Simulation summary

At the HISS level, hexagonal Cd<sub>2</sub>MnO<sub>3</sub> (cadmium manganese oxide) (P6<sub>3</sub>mc, #186) (remark: not the ground state; doubtful) shows a calculated band gap of 0.9 eV.
At the vdW-DF-cx level, orthorhombic Sr<sub>2</sub>HfO<sub>4</sub> (strontium hafnium oxide) (Pbam, #55) ((001) plane strained biaxially by -3%) shows a calculated band gap of 3.4 eV.
At the HSE06 level, monoclinic Ag<sub>3</sub>Tl<sub>3</sub>Te<sub>4</sub>Se<sub>2</sub> (C2/m, #12) shows a calculated band gap of 0.0 eV.
At the HSE06 level, trigonal TaNb<sub>4</sub>VC<sub>3</sub> (tantalum niobium vanadium carbide) (P3m1, #156) shows a calculated band gap of 0.0 eV.
At the HISS level, tetragonal CrCoPt<sub>2</sub> intermetallic (P4/mmm, #123) (remark: doubtful: the cell isn't fully relaxed) shows a calculated band gap of 0.0 eV.
According to r2SCAN, orthorhombic MoCo<sub>2</sub> intermetallic (Cmcm, #63) (at a pressure of 5 GPa) has a calculated band gap of 0.0 eV.
At the DD-PBE0 level, tetragonal Zn<sub>2</sub>STe (P-4m2, #115) shows a calculated band gap of 1.8 eV. Experimentally, ZnS0.5Te0.5 (alloy) has a band gap of 2.36 eV.
According to LDA+SOC, Pt8NiPd (P4/m) has a calculated band gap of 0.0 eV.
According to HSE06, rhombohedral Ca<sub>2</sub>BiBr (calcium bismuth bromide) (R-3m, #166) has a calculated band gap of 1.2 eV.
According to PBEsol+DMFT, D03-ordered triiron aluminide (+2% equibiaxial strain in (001), other strain components zero) has a calculated band gap of 0.0 eV. Measurements on unstrained Fe3Al (Fm-3m) find a band gap of 0 eV (metallic, no gap).
According to HSE12s, HfNb2Mo3 (Amm2) has a calculated band gap of 0.0 eV.
According to r2SCANh, monoclinic K<sub>3</sub>GaP<sub>2</sub>O<sub>8</sub> (C2/m, #12) has a calculated band gap of 6.1 eV.
At the HSE06 level, tetragonal Ge<sub>3</sub>Si<sub>5</sub> (I-42m, #121) shows a calculated band gap of 1.0 eV.
At the optB86b-vdW level, V2GaC (P63/mmc) (+3% biaxial strain in the (0001) plane) shows a calculated band gap of 0.0 eV.
According to LDA, orthorhombic RhCuAl<sub>6</sub> intermetallic (Cmmm, #65) has a calculated band gap of 0.0 eV.
At the HSE06 level, monoclinic AlIn<sub>3</sub>NP<sub>3</sub> (Cm, #8) (applied [100]–[010] shear of +3.6%) shows a calculated band gap of 0.5 eV.
According to HSE06, chalcopyrite-type zinc silicon diphosphide (+2% equibiaxial strain in (100), other strain components zero) has a calculated band gap of 2.1 eV. In experiments on unstrained ZnSiP2 (I-42d), the band gap is 2.2 eV (approximate value).
According to GFN1-xTB (tight binding), 3R-molybdenum(IV) selenide (uniaxial [11-20] strain of -3%) (remark: doubtful: it relaxed to a cell whose proportions differ from the given one's by over 8%) has a calculated band gap of 1.1 eV. Experiment gives MoSe2 (R3m) an optical gap of 1.54 eV (nanostructure, 1 layer, photoluminescence).
According to r2SCAN+D4, Ba4P2FBr (P2/m) has a calculated band gap of 1.2 eV.
At the HSE06 level, AgZnF3 (Pm-3m) (on the lattice of KZnF3) shows a calculated band gap of 3.9 eV.
According to r2SCANh, tetragonal Rb<sub>2</sub>MnSnS<sub>4</sub> (rubidium manganese tin sulfide) (I-42m, #121) has a calculated band gap of 3.0 eV.
At the r2SCAN level, tetragonal Rb<sub>2</sub>SeBr<sub>4</sub> (I4/mmm, #139) ((110) plane strained biaxially by +2%) shows a calculated band gap of 2.1 eV.
According to LDA, Ti5Pd (Cmmm) (+3% uniaxial strain along [100]) has a calculated band gap of 0.0 eV.
At the r2SCAN level, trigonal HfMo<sub>4</sub>Se<sub>9</sub>Te (P3m1, #156) shows a calculated band gap of 0.0 eV.